Calculated properties

formula, space group, system, method, remark, result, lab value
PdAs2, #58, -, optB88-vdW, -, atomic volume 19.5 Å³/atom, PdAs2 (Pa-3): volume 17.87 Å³/atom (diffraction)
AlHf4N4, #87, -, HISS, -, density of states N(E) averaged over approximately E_F ± 0.2 eV 0.335 states/eV per atom, -
Au2SbAsS4, #1, -, OFR2, -, conduction-band effective mass 0.40 m_e, -
Mo3ZrSe8, #164, -, SevenNet-l3i5 (machine-learned potential), doubtful: it includes the strain energy of another functional's geometry, enthalpy of formation -0.64 eV per atom, -
Sr2BiSbO6, #148, 2 GPa, HISS, -, computed lowest direct bandgap 4.758 eV, -
V3Te, #221, -, HISS, -, density of states N(E) averaged over approximately E_F ± 0.2 eV 0.436 states/eV per atom; average band velocity magnitude at E_F 4.003 10⁵ m/s, -
Ca4Po3Te, #221, "under biaxial strain of +3.6% in the (001) plane, other dimensions fixed", hybrid DFT (HSE06), -, computed E_gap 2.33 eV, -
Li2HgSiS2Se2, #5, -, DFT (PBEsol), -, conduction-band effective mass 0.20 m_e, -
spinel Sn3N4, -, -, PET-OMat-S+D3(BJ) (machine-learned potential), -, average lattice thermal conductivity at 300 K 39.77 W/(m·K); direction-averaged lattice contribution to the thermal conductivity at 300 K with every element isotopically pure 43.13 W/(m·K), -
hexagonal GaN, -, under uniaxial strain of +1.2% in the [1-100] direction, DFT (r2SCAN), -, computed lowest direct bandgap 2.233 eV, unstrained GaN (P63mc): band gap 3.44 eV (direct)
AgCu4In, #216, -, DFT (PBEsol), -, computed E_gap 0.00 eV, -
Cu2ZnGeTe2Se2, #1, -, DFT-LDA, doubtful: it includes the strain energy of another functional's geometry, enthalpy of formation -0.23 eV per atom, -